First-principles data

* orthorhombic Ra₂MgSb₂ (Ibam, No. 72), Ba_Ra defect, 1 out of 12: HSE06 computed largest energy gap near the Fermi level 1.294 eV, computed occupied-unoccupied gap 1.294 eV
* monoclinic Ag₂CdSnS₃Se (Cm, No. 8): r2SCAN computed largest energy gap near the Fermi level 0.507 eV, computed occupied-unoccupied gap 0.507 eV
* VTe2H (R3m): r2SCAN computed largest energy gap near the Fermi level 0.846 eV, computed occupied-unoccupied gap 0.846 eV
* orthorhombic indium gallium zinc oxide (Cmcm, No. 63), Sn_In defect, 1 out of 4: r2SCAN computed largest energy gap near the Fermi level 1.278 eV, computed occupied-unoccupied gap 0.000 eV [expt.: undoped InGaZnO4 (R-3m): band gap 3.5 eV (single crystal)]
* hexagonal Y₃CuGeSe₇ (P6₃, No. 173), Pb_Cu defect, 1 out of 4: SG4 computed largest energy gap near the Fermi level 0.772 eV, computed occupied-unoccupied gap 0.000 eV
* anatase titania, H_O defect, H doping level: 5%: HSE06 computed largest energy gap near the Fermi level 3.561 eV, computed occupied-unoccupied gap 0.000 eV [expt.: undoped TiO2 (anatase, I41/amd): band gap 3.2 eV]
* cubic LiScPdSn (F4̄3m, No. 216), Pb_Sn defect, 1 out of 8: HSE06 computed largest energy gap near the Fermi level 0.581 eV, computed occupied-unoccupied gap 0.581 eV
* tetragonal ordered LiIn₀.₅Ga₀.₅Te₂ (I4̄, No. 82), Ga_Li (q = 0) defect (site 2 of 2), 40 atoms per supercell: LDA computed largest energy gap near the Fermi level 0.754 eV, computed occupied-unoccupied gap 0.573 eV
* Mg2Zn4S3Se3 (Pm), Br substituting for Se (site 3 of 3), 1 in 6: optB86b-vdW computed largest energy gap near the Fermi level 1.749 eV, computed occupied-unoccupied gap 0.000 eV
* monoclinic Ca₂CrPO₇ (Cm, No. 8): HSE06 (remark: doubtful) computed largest energy gap near the Fermi level 2.328 eV
* 1T-SnSe2 (P-3m1), Sc substituting for Sn, 1 in 9: r²SCAN+D3(BJ)-ATM computed largest energy gap near the Fermi level 0.622 eV, computed occupied-unoccupied gap 0.000 eV [expt.: undoped SnSe2 (P-3m1): band gap 1.0 eV]
* monoclinic ordered TlCl₀.₆Br₀.₄ (C2/m, No. 12): HSE12 computed largest energy gap near the Fermi level 3.320 eV, computed occupied-unoccupied gap 3.320 eV
* monoclinic B₅N₂PAs₂ (Cm, No. 8), V_B (q = 0) defect (site 4 of 5), 30 atoms per supercell: HSE06 computed largest energy gap near the Fermi level 0.614 eV, computed occupied-unoccupied gap 0.000 eV
* monoclinic ordered Ga₀.₆₂₅Al₀.₃₇₅P (Cm, No. 8): HISS computed largest energy gap near the Fermi level 2.537 eV, computed occupied-unoccupied gap 2.537 eV
* GeSb2Te4 (R3m), Na substituting for Sb (site 2 of 2), 1 in 8: CAM-B3LYP computed largest energy gap near the Fermi level 0.728 eV, computed occupied-unoccupied gap 0.000 eV
* LiGaMn2O6 (R3), N substituting for O (site 1 of 2), 8.33% N: LAK (remark: doubtful) computed largest energy gap near the Fermi level 1.314 eV, computed occupied-unoccupied gap 1.314 eV
* Sn4SSe7, Cl substituting for Se (site 7 of 7) in a sheet, 1 in 21: r²SCAN+rVV10 computed largest energy gap near the Fermi level 1.076 eV, computed occupied-unoccupied gap 0.000 eV
* Ca2VO3 (C2/m): DD-RSH-CAM computed largest energy gap near the Fermi level 3.850 eV, computed occupied-unoccupied gap 3.850 eV, maximum site-projected spin moment 2.449 μB
* ScSiSe₃, Tl_Si defect in a sheet, 1 out of 8: PBEsol (remark: doubtful) computed largest energy gap near the Fermi level 0.487 eV
* thortveitite-type In2Ge2O7 (C2/m), Se substituting for Ge, 1 in 8: TM computed largest energy gap near the Fermi level 1.323 eV, computed occupied-unoccupied gap 1.323 eV [expt.: undoped In2Ge2O7 (C2/m): band gap 4.43 eV]
* monoclinic strontium dialuminate (C2/c, No. 15), Na_Al defect (site 1 of 2), 1 out of 8: DD-r²SCANH (remark: doubtful) computed largest energy gap near the Fermi level 5.010 eV [expt.: SrAl4O7 (C2/c): optical gap 5.11 eV (powder, doped with 15% Dy3+, combustion synthesis, UV absorption)]
* rhombohedral Ba₂LaTaO₆ (R3̄, No. 148), Ac_Ba defect, 1 out of 8: r2SCAN computed largest energy gap near the Fermi level 4.258 eV, computed occupied-unoccupied gap 0.000 eV
* monoclinic NaCdSbS₃ (C2/c, No. 15): PBEsol computed largest energy gap near the Fermi level 1.346 eV, computed occupied-unoccupied gap 1.346 eV
* Sn2Ge3S2Se3 (Cm), neutral Ge vacancy (next to 2 S and 4 Se), 30-atom cell: HISS computed largest energy gap near the Fermi level 0.392 eV, computed occupied-unoccupied gap 0.000 eV